formula; symmetry; case; theory; remark; result; experiment
cubic PbTiO3; Pm-3m; started as Pmmm; GGA-PBEsol; -; "density 8.353 g/cm³; mean distance to the nearest neighbour 2.122 Å; lattice constant a 3.920 Å; shortest distance from Pb to another atom 2.772 Å"; "a = 3.96 Å (cubic perovskite); PbTiO3 (P4mm): density = 7.9 g/cm³ (single crystal)"
ordered CdS0.5Se0.5; R3m, rhombohedral; biaxial ε∥ = -2%, (0001) plane; SevenNet-l3i5+D3(BJ) (machine-learned potential); -; lowest optical phonon at the zone centre (negative if imaginary) 27.87 cm⁻¹; -
ordered K0.5Na0.5Pt2Se1.5S1.5; Cm, monoclinic; biaxial ε∥ = -0.8%, (001) plane; HSE06@PBE; -; calculated band gap 1.8 eV; -
ordered GaP0.75As0.25; P-4m2, tetragonal; biaxial ε∥ = -2.4%, (001) plane; GFN1-xTB (tight binding); without LO-TO splitting; highest zone-center phonon frequency 350 cm⁻¹; -
tetragonal double perovskite Sr2CdWO6; I4/m; -; GGA-PBEsol; -; volume 13 Å³ per atom; -
rock-salt BrNa; -; biaxial ε∥ = -1.2%, (001) plane; HSE06@PBE; -; calculated smallest direct gap 5.360 eV; unstrained BrNa (rock-salt, Fm-3m): band gap = 7.5 eV (approximate)
ordered Ga0.5Al0.5P; P3m1, trigonal; -; r²SCAN; -; volume 20 Å³ per atom; -
Cs5LiSe3; P-62m, hexagonal; at 2 gigapascals; GGA-PBE; -; "lattice constant a 9.145 Å; lattice constant c 4.907 Å; density 4.244 g/cm³; mean distance to the nearest neighbour 3.051 Å"; -
Cu5W; P6322, hexagonal; -; GGA-PBE; doubtful: the average over energy may be far from the value at the Fermi level itself, and can even change the other way; density of states within about 0.4 eV of the Fermi level 0.679 states/eV per atom; -
PdPTe; Cm; -2% uniaxial strain along [100]; MACE-MPA-0 (machine-learned potential); doubtful: it relaxed to a cell whose proportions differ from the given one's by over 8%; "energy relative to the unstrained cell 0.981 meV/atom; uniaxial stress, positive in tension -0.782 GPa"; -
Ag2Br2INa; P3m1, trigonal; -; GGA-PBEsol; -; formation energy -0.7 eV per atom; -
HfO4Sn; Cmmm, orthorhombic; -0.5% uniaxial deformation along [010]; GGA-PBE; -; "longest distance from O to its first shell of neighbours 2.098 Å; mean transverse strain 0.054 %"; -
SnGeN2; Ima2; -2.25% biaxial strain in the (001) plane; LDA; -; calculated smallest direct gap 1.539 eV; -
ordered Sc0.8In0.2N; R-3m, rhombohedral; biaxial ε∥ = -1.6%, (0001) plane; BLYP; -; volume 12 Å³ per atom; -
GeS; Cmcm, orthorhombic; -; HSE06@PBE; doubtful; calculated smallest direct gap 1.457 eV; GeS (Pnma): smallest direct gap = 1.7 eV (single crystal, 20 K, photoreflectance)
ordered MoSe0.5Te1.5; P3m1, trigonal; at 2 gigapascals; rev-vdW-DF2; -; "lattice constant a 3.446 Å; lattice constant c 13.44 Å; density 7.856 g/cm³; mean distance to the nearest neighbour 2.661 Å; shortest distance from Te to its first shell of neighbours 2.709 Å; longest distance from Te to its first shell of neighbours 2.721 Å"; -
ordered Ta0.5Nb0.5C; P4/mmm, tetragonal; -; GGA-PBE; -; lowest optical phonon at the zone centre (negative if imaginary) 176.3 cm⁻¹; -
TiGeSi; C2/c; +0.8% biaxial strain in the (001) plane; PET-MAD-S 1.6 (machine-learned potential); -; "energy relative to the unstrained cell 1.254 meV/atom; mean in-plane stress, positive in tension 1.632 GPa"; -
GaInO3; R32, rhombohedral; biaxial ε∥ = -1.2%, (0001) plane; PET-OMat-S (machine-learned potential); -; volume 11 Å³ per atom; unstrained GaInO3 (P63/mmc): volume = 11.42 Å³/atom (diffraction)
CGeSi3; Cm, monoclinic; biaxial ε∥ = +1%, (001) plane; GGA-PBEsol; -; volume 16 Å³ per atom; -
ordered Hf0.75Zr0.25O2; P-4m2, tetragonal; +1.5% uniaxial deformation along [100]; PET-OMat-S+D3(BJ) (machine-learned potential); -; "energy relative to the unstrained cell 1.823 meV/atom; uniaxial stress, positive in tension 3.523 GPa"; -
Eu2OSe; R-3m, rhombohedral; -; r2SCAN+rVV10; doubtful; "density of states within about 0.2 eV of the Fermi level 0.484 states/eV per atom; spin polarisation near the Fermi level 91.13 %"; -
BrPZn2; P3m1, trigonal; -; r2SCAN+D3(BJ); -; formation energy -0.5 eV per atom; -
O4SiTi; Cmmm, orthorhombic; biaxial ε∥ = -0.8%, (001) plane; rigid-ion Morse (force field); -; "energy relative to the unstrained cell 1.718 meV/atom; mean in-plane stress, positive in tension -3.732 GPa"; -